Simulation summary

With GGA-PBE, we obtain for monoclinic W$_{6}$Nb in C2/m (+3% biaxial strain in (001), no Poisson relaxation) (remark: doubtful) an energy difference ΔE with respect to the unstrained lattice of 54.44 meV atom⁻¹.
Calculations on LiAlO2 in Cmmm with mBJ yield a calculated bandgap of 6.3 eV.
Calculations on hexagonal Pd$_{6}$Ge$_{2}$Si in P$\bar{6}$ with GGA-PBE yield a D(E) averaged from about 0.2 eV below to about 0.2 eV above E$_{F}$ of 0.211 states/eV per atom.
Calculations on monoclinic SnZnGe$_{2}$O$_{4}$ in Cm with HSE06@PBE yield a calculated bandgap of 1.9 eV.
With PET-OMat-S (machine-learned potential), we obtain for rhombohedral Ce$_{2}$SbBi in R$\bar{3}$m a formation energy per atom of -0.9 eV/atom.
With GGA-PBE, we obtain for PtCu5Sn6 in C2/m (+2% biaxial strain in the (001) plane) a D(E) averaged from about 0.4 eV below to about 0.4 eV above E$_{F}$ of 0.340 states/eV per atom.
With GGA-PBEsol, we obtain for monoclinic VTa$_{3}$C$_{4}$ in P2$_{1}$/m a D(E) averaged from about 0.4 eV below to about 0.4 eV above E$_{F}$ of 0.380 states/eV per atom.
With DFT-LDA, we obtain for L12 FeNi$_{3}$ a unit-cell edge length a of 3.449 Å, a crystallographic density D$_{x}$ of 9.388 g/cm³ and an average distance from each atom to its closest neighbor of 2.439 Å. As measured, it has a = 3.552 Å (ordered Cu3Au type).
With DFT-LDA, we obtain for monoclinic MoTiSnSe$_{6}$ in Cm a volume of 21 Å³ per atom.
Calculations on orthorhombic Mg$_{2}$Na$_{4}$SeS$_{3}$ in Fmm2 (uniaxial strain ε = +4.5% along [010]) with GGA-PBEsol yield a total (electronic + ionic) dielectric constant of 7.
With GGA-PBEsol, we obtain for a sheet of TiMoTe4 (-2% uniaxial strain along a shortest lattice vector) a transverse in-plane strain ε$_{trans}$ of 0.222 %.
Calculations on wurtzite InAs in P63mc with r²SCAN yield a volume of 29 Å³ per atom. When InAs (F-43m) is measured, the volume is 27.79 Å³/atom (diffraction).
With PET-OMat-S (machine-learned potential), we obtain for hexagonal Ru$_{3}$ThSi$_{2}$ in P6/mmm a formation energy per atom of -0.7 eV/atom.
With GGA-PBEsol, we obtain for LaB6 in Pm-3m (-2% biaxial strain in the (111) plane) a volume of 10 Å³ per atom. Experimentally, unstrained LaB6 (Pm-3m) has a volume of 10.26 Å³/atom (diffraction).
With GGA-PBE, we obtain for hexagonal Pt$_{2}$SSe in P$\bar{6}$m2 (lattice parameters set to Ni$_{2}$SSe values) a D(E) averaged from about 0.2 eV below to about 0.2 eV above E$_{F}$ of 0.431 states/eV per atom.
Calculations on TaWMoRu in F-43m with GGA-PBEsol yield a volume of 15 Å³ per atom.
Calculations on trigonal Hg$_{2}$Cd$_{4}$STe$_{5}$ in P3m1 with MACE-MPA-0 (machine-learned potential) yield an arithmetic mean of the Voigt and Reuss shear moduli of 12.22 GPa, a Hill-averaged Young's modulus of 32.75 GPa, a single-crystal elastic constant C11 of 55.20 GPa, a single-crystal elastic constant C12 of 26.70 GPa, a single-crystal elastic constant C13 of 20.92 GPa and a single-crystal elastic constant C33 of 58.79 GPa.
Calculations on t-elemental selenium with GGA-PBEsol (remark: doubtful: it relaxed to a cell whose proportions differ from the given one's by over 8%) yield an arithmetic mean of the Voigt and Reuss shear moduli of 19.46 GPa, a Hill-averaged Young's modulus of 47.67 GPa, a single-crystal elastic constant C11 of 36.61 GPa, a single-crystal elastic constant C12 of 10.31 GPa and a single-crystal elastic constant C13 of 28.93 GPa. When it is measured, the shear modulus is 9 GPa, the Young's modulus is 23.4 GPa (hexagonal, isotropic average of single-crystal elastic constants, ultrasonics), the C11 is 18.7 GPa (hexagonal, single crystal, 300 K), the C12 is 7.1 GPa (hexagonal, single crystal, 300 K) and the C13 is 26.2 GPa (hexagonal, single crystal, 300 K).
With PET-OMat-S (machine-learned potential), we obtain for trigonal AlTaTiC in P$\bar{3}$m1 a volume of 14 Å³ per atom.
Calculations on monoclinic B$_{2}$AlN$_{3}$ in Cm with GGA-PBEsol yield a calculated bandgap of 4.2 eV.
Calculations on CuPt-ordered InGaAs2 in R3m (+2.4% biaxial strain in the (0001) plane) with DFT-LDA yield a volume of 26 Å³ per atom.
With RPBE, we obtain for AgInTe2 in P3m1 a volume of 37 Å³ per atom. Measurements on AgInTe2 (I-42d) find a volume of 33.02 Å³/atom (diffraction).
With vdW-DF-cx, we obtain for orthorhombic GeSi$_{3}$O$_{8}$ in Fmm2 an electron effective mass m* of 1.14 m_0.
With r²SCAN, we obtain for FeB-type TiSi in Pnma (+3% uniaxial strain along [001]) a calculated bandgap of 0.0 eV. Experiment gives unstrained TiSi (Pnma) a band gap of 0 eV (metallic, no gap).